DFT results

La2Co4Ge3As (Amm2, orthorhombic); hybrid DFT (HSE06) (remark: doubtful); formation enthalpy: -0.7 eV/atom
Rb2KRhF6 (Fm-3m); DFT (LDA); V/N: 16 Å³ per atom [lab value: volume 17.48 Å³/atom (diffraction)]